[vdW-DF3-opt2] cubic IrAs3 (Im-3): isotropic shear modulus = 86.1 GPa, isotropic Young's modulus = 213 GPa, isotropic Poisson's ratio = 0.234, elastic constant C11 = 260 GPa, elastic constant C12 = 70.3 GPa, elastic constant C13 = 70.3 GPa
[DFT (PBEsol)] pyrite-type RhSe2 (Pa-3): spin moment of Rh = 0.00 μB
[hybrid DFT (HSE06)] monoclinic InCl3 (C2/m): formation energy = -1.24 eV per atom; vs expt.: formation enthalpy -128.4 kcal/mol (298 K)
[revPBE] hexagonal CdS: highest phonon at Γ with LO-TO splitting = 272 cm⁻¹; vs expt.: zone-centre LO phonon 304 cm⁻¹ (wurtzite, A1)
[r2SCANh] monoclinic Nd2Ti2O7 (P21) (remark: 4f levels left out): calculated band gap = 4.29 eV
[PET-OMATPES (a learned potential that was trained on r2SCAN), at its own relaxed structure and not DFT's] huebnerite MnWO4: volume = 11.4 Å³ per atom; vs expt.: volume 11.50 Å³/atom (diffraction)
[MS2] tetragonal LuNi2B2C (I4/mmm): elastic constant C33 = 362 GPa, elastic constant C44 = 64.4 GPa, elastic constant C66 = 158 GPa; vs expt.: C33 306.8 GPa (77 K, ultrasonic phase method), C44 59.7 GPa (77 K, ultrasonic phase method), C66 157.1 GPa (77 K, ultrasonic phase method)
[DFT (r2SCAN)] trigonal RbFeMo2O8 (P-3m1): formation energy = -2.08 eV per atom
[HSE06+D3] C-type Sc2O3: elastic constant C33 = 301 GPa, elastic constant C44 = 97.9 GPa, elastic constant C66 = 97.9 GPa
[DFT-LDA] Li2PbGeS4 (I-42m): formation energy = -0.86 eV per atom
[r2SCAN+rVV10] hexagonal P4O10 (R3c): calculated least direct gap = 6.49 eV
[B3LYP] orthorhombic Cs2AgF4 (Cmce): volume = 22.9 Å³ per atom; vs expt.: Cs2AgF4 (I4/mmm): volume 21.27 Å³/atom (diffraction)
[r2SCAN0] rock-salt TiN (Fm-3m): volume = 9.3 Å³ per atom; vs expt.: volume 9.49 Å³/atom (diffraction)
[HSE06+D3] cubic Laves phase LaAl2 (Fd-3m): bulk modulus = 79 GPa; vs expt.: bulk modulus 69 GPa
[rev-vdW-DF2] full-Heusler Ni2HfSn (Fm-3m): longitudinal speed of sound = 4.48 km/s, transverse speed of sound = 2.09 km/s, Debye temperature = 278 K; vs expt.: Debye temperature 280 K (Heusler)
[revPBE] Ti3AlC2 (P63/mmc): lattice constant a = 3.093 Å, lattice constant c = 18.763 Å; vs expt.: a = 3.07, c = 18.58 Å (polycrystal)
[HSE06+D3] Ca3Al2Si3O12 (Ia-3d): electronic permittivity = 2.98
[PBE0] tetragonal GeO2: isotropic shear modulus = 151 GPa, isotropic Young's modulus = 379 GPa, isotropic Poisson's ratio = 0.253, elastic constant C11 = 333 GPa, elastic constant C12 = 182 GPa, elastic constant C13 = 185 GPa; vs expt.: shear modulus 150.8 GPa (rutile structure, 298 K, isotropic average), Young's modulus 378 GPa (tetragonal), Poisson's ratio 0.26 (tetragonal), C11 337.2 GPa (single crystal, ultrasonics), C12 188.2 GPa (rutile structure, 298 K), C13 187.4 GPa (rutile structure, 298 K)
[DFT-LDA] Th2S3 (Pnma): lattice constant a = 10.736 Å, lattice constant b = 3.885 Å, lattice constant c = 10.564 Å; vs expt.: a = 10.99, b = 3.96, c = 10.85 Å (diffraction, on the paper's own axes)
[vdW-DF3-opt2] monoclinic CoPS3 (C2/m): magnetic moment = 0.00 μB per atom
[rVV10] trirutile CoSb2O6: volume = 11.9 Å³ per atom; vs expt.: volume 11.14 Å³/atom (diffraction)
[B3LYP] cubic LaH2: lattice constant a = 5.714 Å; vs expt.: a = 5.666 Å (fluorite, 298 K)
[B3LYP] melilite-type Sr2CdGe2OS6, structure relaxed at the r²SCAN level: calculated band gap = 3.86 eV; vs expt.: band gap 3.13 eV (tetragonal)
[DFT (r2SCAN)] 1T-SnSe2: formation energy = -0.43 eV per atom; vs expt.: formation enthalpy -124.7 kJ/mol, or -0.4308 eV/atom (298 K)